Calculated properties

MnTe (manganese telluride) (No. 194), +2% biaxial strain in the (11-20) plane
functional: WC
Fermi-surface average of v<sub>F</sub>: 3.311 10⁵ m/s
largest atomic spin magnetic moment: 3.845 μ_B
observed: MnTe (P63/mmc): ordered moment = 4.62 μB (for Mn, at 2 K, by neutron diffraction, on a single crystal)

L12 LaPd<sub>3</sub> (No. 221), -3% biaxial strain in the (001) plane
functional: PBE
Fermi-surface average of v<sub>F</sub>: 7.067 10⁵ m/s
strain energy: 19.87 meV/atom
mean in-plane stress (negative in compression): -5.884 GPa

Pb<sub>2</sub>Cd (No. 139), on the lattice of Pb2In
functional: PBEsol
Fermi-surface average of v<sub>F</sub>: 10.59 10⁵ m/s

InAlAsN (No. 25), -0.75% biaxial strain in the (001) plane
functional: PBE
Fermi-surface average of v<sub>F</sub>: 7.301 10⁵ m/s
strain energy: 0.944 meV/atom
mean in-plane stress (negative in compression): -0.969 GPa

beta-CuPd, +2% biaxial strain in the (001) plane
functional: revPBE
Fermi-surface average of v<sub>F</sub>: 3.641 10⁵ m/s
strain energy: 2.542 meV/atom

CuRuRhNi (No. 216), on the lattice of CuRuCoNi
functional: PBEsol
Fermi-surface average of v<sub>F</sub>: 1.991 10⁵ m/s
largest atomic spin magnetic moment: 0.000 μ_B

AlB2-type CaSi2 (P6/mmm)
functional: r2SCAN
remark: doubtful
Fermi-surface average of v<sub>F</sub>: 7.080 10⁵ m/s

AuCuSnBi (No. 156)
functional: PBEsol
remark: doubtful
Fermi-surface average of v<sub>F</sub>: 7.896 10⁵ m/s

NbTiSi<sub>2</sub> (No. 65), on the lattice of HfTiSi2
functional: r2SCAN
remark: doubtful
Fermi-surface average of v<sub>F</sub>: 4.144 10⁵ m/s

EuGe2 (P6/mmm), +1% biaxial strain in the (0001) plane
functional: LDA
Fermi-surface average of v<sub>F</sub>: 3.163 10⁵ m/s
largest atomic spin magnetic moment: 6.494 μ_B
strain energy: 2.026 meV/atom
mean in-plane stress (negative in compression): 1.581 GPa

CdSe (cadmium selenide) (No. 225), +2.4% uniaxial strain along [111]
functional: PBE
Fermi-surface average of v<sub>F</sub>: 4.161 10⁵ m/s
strain energy: 2.475 meV/atom
uniaxial stress (tension positive): 1.564 GPa

alpha′-Ag3In (Pm-3m)
functional: LAK
Fermi-surface average of v<sub>F</sub>: 12.23 10⁵ m/s
Hill shear modulus: 20.12 GPa
isotropic Young's modulus in the Voigt–Reuss–Hill (VRH) scheme: 54.55 GPa
C<sub>11</sub>: 79.39 GPa
C<sub>12</sub>: 54.88 GPa
C<sub>44</sub>: 28.05 GPa
observed: Ag3In (alloy, P63/mmc): Young's modulus = 82.3 GPa (303 K, nanoindentation)

NiCu (No. 65), at 12 GPa
functional: PBE
Fermi-surface average of v<sub>F</sub>: 3.392 10⁵ m/s

TiCu (P4/mmm)
functional: r2SCAN
Fermi-surface average of v<sub>F</sub>: 3.788 10⁵ m/s
largest atomic spin magnetic moment: 0.587 μ_B

ordered NiSi<sub>0.5</sub>Ge<sub>0.5</sub> (No. 123)
functional: LDA
remark: doubtful
Fermi-surface average of v<sub>F</sub>: 5.783 10⁵ m/s

InBi (P4/nmm), -2.4% uniaxial strain along [001]
functional: PBE
Fermi-surface average of v<sub>F</sub>: 6.358 10⁵ m/s
strain energy: 1.032 meV/atom
uniaxial stress (tension positive): -0.454 GPa

cubic rhenium trioxide
functional: LDA
Fermi-surface average of v<sub>F</sub>: 9.122 10⁵ m/s

Li2ScTa (Pmm2), +1.5% uniaxial strain along [100], other dimensions held
functional: r2SCAN
Fermi-surface average of v<sub>F</sub>: 3.506 10⁵ m/s

ordered Hf<sub>0.5</sub>Zr<sub>0.5</sub>N (No. 187), +0.75% biaxial strain in the (10-10) plane
functional: PBEsol
remark: doubtful
Fermi-surface average of v<sub>F</sub>: 4.769 10⁵ m/s

B2 HfCo (Pm-3m), at 12 GPa
functional: MS2
remark: not the ground state
Fermi-surface average of v<sub>F</sub>: 5.782 10⁵ m/s
spin polarization P close to the Fermi level: 60.07 %

ordered TiSi<sub>0.5</sub>Ge<sub>0.5</sub> (No. 12), +2% biaxial strain in the (001) plane
functional: PBEsol
remark: doubtful
Fermi-surface average of v<sub>F</sub>: 3.601 10⁵ m/s

SrCd<sub>2</sub>Ag (No. 123), on the lattice of SrIn2Ag
functional: PBE+D3(BJ)
Fermi-surface average of v<sub>F</sub>: 5.750 10⁵ m/s

MnS (manganese sulfide) (No. 194)
functional: PBE
Fermi-surface average of v<sub>F</sub>: 2.777 10⁵ m/s
largest atomic spin magnetic moment: 2.979 μ_B
observed: MnS (α, Fm-3m): ordered moment = 5 μB (for Mn, low temperature, neutron diffraction)

EuGeN<sub>2</sub> (No. 156)
functional: r2SCAN+rVV10
Fermi-surface average of v<sub>F</sub>: 1.380 10⁵ m/s
largest atomic spin magnetic moment: 6.310 μ_B